DFT results

Nb3TaAsP3 [No. 8], at 20 GPa by optB88-vdW → near-Fermi-level density of states (DOS, window half-width ≈ 0.2 eV) 0.127 states/eV per atom
AlCoSc2 [No. 123] by hybrid DFT (HSE06) → near-Fermi-level density of states (DOS, window half-width ≈ 0.2 eV) 0.348 states/eV per atom, spin polarization near EF -4.03 %, largest local spin magnetic moment μ_spin 1.678 Bohr magnetons
Ti3Mo5 [Im-3m] by LDA (VWN) → near-Fermi-level density of states (DOS, window half-width ≈ 0.2 eV) 1.315 states/eV per atom
AlMo3 [No. 225], on the lattice of Fe3Al by vdW-DF-cx → near-Fermi-level density of states (DOS, window half-width ≈ 0.2 eV) 0.519 states/eV per atom, average Fermi velocity 6.357 10⁵ m/s
InNbHf2 [No. 63] by HISS → near-Fermi-level density of states (DOS, window half-width ≈ 0.2 eV) 0.672 states/eV per atom
W3V [No. 71], -2.4% biaxial strain in the (010) plane, other dimensions held by MS-B86bl → near-Fermi-level density of states (DOS, window half-width ≈ 0.2 eV) 0.387 states/eV per atom, average Fermi velocity 7.518 10⁵ m/s
TiIrCoCu [F-43m] by DFT (r2SCAN) → near-Fermi-level density of states (DOS, window half-width ≈ 0.2 eV) 0.920 states/eV per atom, average Fermi velocity 2.220 10⁵ m/s, spin polarization near EF -76.01 %, modulus of rigidity (Hill average) 48.72 GPa, Young's modulus (Voigt–Reuss–Hill average) 134.9 GPa, elastic stiffness constant C11 212.6 GPa
SnIn4C2S [No. 187] by DFT (LDA) → near-Fermi-level density of states (DOS, window half-width ≈ 0.2 eV) 0.239 states/eV per atom
Pd7In [I4/mmm], at 5 GPa by DFT (r2SCAN) → near-Fermi-level density of states (DOS, window half-width ≈ 0.2 eV) 1.150 states/eV per atom
PdCo3 [No. 194], spins alternating (0001) planes by PBEsol+SOC → near-Fermi-level density of states (DOS, window half-width ≈ 0.2 eV) 2.101 states/eV per atom, largest local spin magnetic moment μ_spin 1.453 Bohr magnetons, magnitude of the largest atomic orbital magnetic moment 0.081 Bohr magnetons
Ga2Sc3N5 [I4/mmm], on the lattice of Ga2Al3N5 by WC → near-Fermi-level density of states (DOS, window half-width ≈ 0.2 eV) 0.015 states/eV per atom
Sc5AsO4 [Immm] by hybrid DFT (HSE06) → near-Fermi-level density of states (DOS, window half-width ≈ 0.2 eV) 0.378 states/eV per atom
MnLaGe [No. 129], -2% uniaxial strain along [001] by hybrid DFT (HSE06) → near-Fermi-level density of states (DOS, window half-width ≈ 0.2 eV) 0.351 states/eV per atom, spin polarization near EF -41.74 %, largest local spin magnetic moment μ_spin 3.958 Bohr magnetons; vs measured: unstrained MnLaGe (P4/nmm): ordered moment 3.58 μB (for Mn, 2 K, neutron powder diffraction)
Sn6Ag2AuPd [No. 3], +1.6% uniaxial strain along [100] by DFT (r2SCAN) → near-Fermi-level density of states (DOS, window half-width ≈ 0.2 eV) 0.391 states/eV per atom, E_strain 0.695 meV per atom, longitudinal stress in uniaxial tension (+) or compression (−) 0.607 GPa
Ni4Nb3 [No. 139], +1.5% biaxial strain in the (110) plane by DFT (r2SCAN) → near-Fermi-level density of states (DOS, window half-width ≈ 0.2 eV) 0.617 states/eV per atom, E_strain 6.463 meV per atom, average in-plane stress (σxx + σyy)/2 (tensile > 0) 5.190 GPa
inverse Heusler CoFe2Ge, -1% biaxial strain in the (110) plane by MS-B86bl → near-Fermi-level density of states (DOS, window half-width ≈ 0.2 eV) 0.382 states/eV per atom, average Fermi velocity 4.363 10⁵ m/s, spin polarization near EF 50.85 %, largest local spin magnetic moment μ_spin 2.693 Bohr magnetons
Pt3V [No. 221], +3% biaxial strain in the (001) plane by PBEsol+SOC → near-Fermi-level density of states (DOS, window half-width ≈ 0.2 eV) 1.103 states/eV per atom, largest local spin magnetic moment μ_spin 1.383 Bohr magnetons, magnitude of the largest atomic orbital magnetic moment 0.038 Bohr magnetons; vs measured: unstrained Pt3V (phase not stated): ordered moment 1 μB (for V, 1.7 K, atomically ordered)
ScBN2 [No. 12], -2% uniaxial strain along [100] by rev-vdW-DF2 → near-Fermi-level density of states (DOS, window half-width ≈ 0.2 eV) 0.075 states/eV per atom
Ag2Co4TaTi [No. 115] by DFT (LDA) → near-Fermi-level density of states (DOS, window half-width ≈ 0.2 eV) 0.734 states/eV per atom, spin polarization near EF -29.46 %, largest local spin magnetic moment μ_spin 0.192 Bohr magnetons
AlCrTi4N2 [No. 187] by AM05 → near-Fermi-level density of states (DOS, window half-width ≈ 0.2 eV) 0.678 states/eV per atom, spin polarization near EF -2.12 %, largest local spin magnetic moment μ_spin 2.246 Bohr magnetons
fcc cobalt by DFT (r2SCAN) → near-Fermi-level density of states (DOS, window half-width ≈ 0.2 eV) 0.644 states/eV per atom, average Fermi velocity 5.449 10⁵ m/s, spin polarization near EF -60.64 %, largest local spin magnetic moment μ_spin 1.914 Bohr magnetons, structural energy difference relative to the Pm-3n form -89.28 meV per atom; vs measured: Co (cubic close-packed (fcc), nanocrystalline, Fm-3m): ordered moment 1.8 μB (film, 21.6 nm, for Co, 300 K, SQUID magnetometry)
AuNiBa4 [No. 12] by DFT-PBEsol → near-Fermi-level density of states (DOS, window half-width ≈ 0.2 eV) 0.728 states/eV per atom, modulus of rigidity (Hill average) 6.33 GPa, Young's modulus (Voigt–Reuss–Hill average) 16.39 GPa, ν_VRH 0.294, longitudinal sound velocity vl (polycrystalline) 2.057 km s⁻¹, transverse acoustic velocity vT in polycrystalline form 1.112 km s⁻¹
Rh2Ta [No. 63] by TASK → near-Fermi-level density of states (DOS, window half-width ≈ 0.2 eV) 0.600 states/eV per atom
Al2NiCo3 [No. 8] by DFT (r2SCAN) → near-Fermi-level density of states (DOS, window half-width ≈ 0.2 eV) 0.627 states/eV per atom, spin polarization near EF -43.02 %, largest local spin magnetic moment μ_spin 1.646 Bohr magnetons